Simulation summary

Formula  Space group  Case  Method  Remark  Result  experiment
(110)-oriented tetragonal Sc₅As₄S surface  I4/m  12.0 Å thick film  OFR2  doubtful: it includes the strain energy of another functional's geometry  E_surf 1.3 J m⁻²  -
hexagonal Zn₃NiZr₂  P6₃/mmc  W-on-Zr substitution, sublattice concentration 1/12  r2SCAN meta-GGA  -  substitution energy E_sub 1.6 eV  -
(10-10)-oriented hexagonal InPdBa surface  P-62m  13.4 Å thick film  SevenNet-0 (machine-learned potential)  -  E_surf 0.3 J m⁻²  -
RbZnI3  C2/m  (001) surface, 17.5 Å film  DFT-LDA  doubtful: it includes the strain energy of another functional's geometry  E_surf 0.1 J m⁻²  -
(010)-oriented monoclinic GaIn₄PAs₄ surface  Cm  6.3 Å thick film  HSE06 hybrid DFT  -  E_vac − E_CBM 4.4 eV  -
Co3Cu2Al8  Cmmm  (110) surface, 6.5 Å film  DFT (PBEsol)  -  E_surf 1.6 J m⁻²  -
(11-20)-oriented rhombohedral In₂SrP₂ surface  R-3m  4.1 Å thick film  PET-OMAD-S (machine-learned potential)  -  E_surf 0.7 J m⁻²  -
ScZrZn3  -  (010) film, about 13 Å thick (on the ordered crystal's own axes), with Mg for the outermost Sc  GAM  -  calculated band-gap energy 0.0 eV  -
hexagonal Ir₆WTa  P-6m2  neutral Ir monovacancy (site 1 of 2), supercell size: 24 atoms  DFT (PBEsol)  -  density of electronic states g(E) within roughly 0.4 eV on either side of the Fermi level 0.484 states/eV per atom  -
tetragonal Mo₂V₅Nb  I4/mmm  neutral antisite Nb on the vanadium sublattice (next to 8 V), supercell size: 32 atoms  HSE12  -  density of electronic states g(E) within roughly 0.4 eV on either side of the Fermi level 0.962 states/eV per atom  -
monoclinic ZrTe₂  C2/m  -  DFT (PBEsol)  -  E_f -0.9 eV per atom  ZrTe2 (P-3m1): formation enthalpy -294.1 kJ/mol, or -1.016 eV/atom (powder, 298.15 K, fluorine combustion calorimetry)
monoclinic Ga₇PAs₄Sb₂  C2  neutral Sb monovacancy (site 1 of 2), 28-atom supercell, referenced to the pure elements  DFT (PBEsol)  -  defect formation enthalpy ΔHf 2.4 eV  -
orthorhombic SiO₂  Cmc2₁  F-on-O substitution (site 2 of 5), sublattice concentration 1/16  SevenNet-l3i5 (machine-learned potential)  -  substitution energy E_sub 2.4 eV  -
Ni7Sn  Fm-3m  Pt substituting for Ni (next to 12 Ni), 1 in 28  DFT-LDA  -  density of electronic states g(E) within roughly 0.4 eV on either side of the Fermi level 1.443 states/eV per atom; spin polarization near EF -24.17 %; max. atomic spin moment ms 0.447 μ_B  -
Rh₃Ti₂  -  (001) film, around 8 Å in thickness  DFT (PBEsol)  -  work function Φ 4.5 eV  -
trigonal Sn₂Pb₃MgSe₆  P3m1  neutral Sn monovacancy (site 1 of 2), supercell size: 36 atoms  PBE0  -  calculated maximum gap around the Fermi energy 0.478 eV; calculated electronic gap between occupied and empty levels 0.000 eV  -
triclinic SnAu₂BaSe₃S  P1  -  HSE06 hybrid DFT  -  mean atomic volume 30 A^3/atom  -
Cu6TaNbSe8  I-4m2  P substituting for Se (next to 3 Cu and 1 Ta), 1 in 16  DFT (PBEsol)  -  substitution energy E_sub 1.4 eV  -
orthorhombic Bi₂Ni₄Zr₃Sb₂  Fmm2  neutral antisite Bi on the Zr sublattice (site 1 of 2), 33-atom supercell, referenced to the pure elements  HSE06 hybrid DFT  doubtful: it includes the strain energy of another functional's geometry  defect formation enthalpy ΔHf 3.5 eV  -
orthorhombic Ga₂AgAsS₂  F222  -  DFT (PBEsol)  -  lattice parameter along the a axis 5.472 angstrom; cell parameter along the b axis 5.470 angstrom; lattice parameter c 17.34 angstrom; mass density 4.945 g/cc; mean NN distance 2.376 angstrom; mean S–neighbor distance (4 nearest neighbors) 2.418 angstrom  -
rhombohedral AlInTe₃  R3m  Ga-on-Al substitution, sublattice concentration 1/7  r2SCAN+rVV10  doubtful: the cells may differ in a second way, such as a distortion that only some of them made, so their differences needn't come from the stated change  average bond length at the dopant site (6 nearest neighbors) 3.233 angstrom  -
(11-20)-oriented hexagonal AuLiC₂ surface  P-6m2  9.4 Å thick film  HSE06 hybrid DFT  -  calculated direct gap Eg,dir 2.267 eV  -
tetragonal Ni₂Ti₃  P4/mmm  -  r2SCAN+rVV10  -  density of electronic states g(E) within roughly 0.2 eV on either side of the Fermi level 1.138 states/eV per atom  -
(110)-oriented tetragonal PdPt₅ surface  P4/mmm  3.9 Å thick film  DFT (PBEsol)  doubtful  density of electronic states g(E) within roughly 0.2 eV on either side of the Fermi level 1.742 states/eV per atom  -